DFT results

SnPbCs2I3Cl3 (Pmmm)
functional: DFT (PBEsol)
computed Eg: 0.97 eV

Ca2SbBr (P-6m2), (11-20) surface, 10.6 Å film
functional: HSE06@PBE
computed Eg: 2.11 eV

gallium nitride (GaN), (10-10) thin film, thickness ≈ 8 Å, In substituted for the outermost Ga
functional: PBE0@PBE
computed Eg: 1.93 eV

SiGe (P63/mmc)
functional: GLLB-SC
computed Eg: 0.69 eV
measured: Si0.5Ge0.5 (alloy, amorphous): optical gap = 1.45 eV (film, hydrogenated a-Si,Ge:H, about 50 at.% Ge, glow discharge, Tauc plot)

WMoSe4 (Pmma), sheet, 1 layer
functional: HSE06@PBE
computed Eg: 2.05 eV
measured: Mo0.5W0.5Se2 (monolayer, P63/mmc): optical gap = 1.63 eV (monolayer, 12 K, photoluminescence)

Mg5ZnO6 (C2/m), (100) surface, 4.5 Å film
functional: PW91
computed Eg: 0.56 eV

Ge5SSe2Te2 (Cm), (010) surface, 4.0 Å film
functional: HSE06 hybrid DFT
computed Eg: 1.40 eV

RbO3Br (R3m), (11-20) surface, 9.2 Å thin film
functional: PBE0@PBE
computed Eg: 6.58 eV

AlIn4As2P2Sb (C2)
functional: PBE+D3(BJ)
computed Eg: 0.38 eV

NbTaLi2O6 (Fm-3m)
functional: PW91
computed Eg: 2.05 eV

Zn2Cd3S3Se2 (P1)
functional: DFT (PBEsol)
computed Eg: 0.97 eV

hexagonal-diamond Ge (P63/mmc), (10-10) surface, 10.4 Å film, hydrogen-capped
functional: HSE06 hybrid DFT
computed Eg: 1.38 eV

Al8Ni4NbTaTi2 (Fmm2)
functional: r2SCAN meta-GGA
computed Eg: 0.00 eV

lead (Pb), (0001) thin film, thickness ≈ 12 Å, Sn substituted for the outermost Pb
functional: PBEsol+SOC
computed Eg: 0.00 eV

TiNbO4 (Cmmm), (100) surface, 13.2 Å thin film
functional: DFT (PBEsol)
computed Eg: 0.00 eV

AlV (P-6m2), (11-20) surface, 4.1 Å film
functional: DFT (PBEsol)
computed Eg: 0.00 eV

Pb4Te3S (Pm-3m)
functional: DFT (PBE)
computed Eg: 0.00 eV

Fe2Mg2Cl2I5Br, two-dimensional crystal
functional: DFT (PBEsol)
remark: doubtful
computed Eg: 0.00 eV

gamma-copper iodide, (110) surface, 6.3 Å thin film
functional: HSE06+D3(BJ)
computed Eg: 2.02 eV
measured: bulk CuI (F-43m): band gap = 2.95 eV

InAlP2, (11-20) film, about 8 Å thick ({110} on the underlying cubic axes), with Sb for the outermost P
functional: HSE03
computed Eg: 1.80 eV

RbO (Immm), (100) surface, 8.3 Å thin film
functional: TPSS
computed Eg: 1.04 eV

β-silicon nitride (P63/m)
functional: HSEsol
computed Eg: 5.68 eV
measured: Si3N4 (amorphous): band gap = 5.0 eV (approximate value)

hafnium monosilicide (HfSi) (P63/mmc)
functional: DFT (PBE)
computed Eg: 0.00 eV

tantalum hemicarbide (Ta2C) (Pbcn), (001) surface, 10.7 Å thin film
functional: WC
computed Eg: 0.00 eV
measured: bulk Ta2C (hexagonal L'3 type, P63/mmc): band gap = 0 eV (a metal, no gap)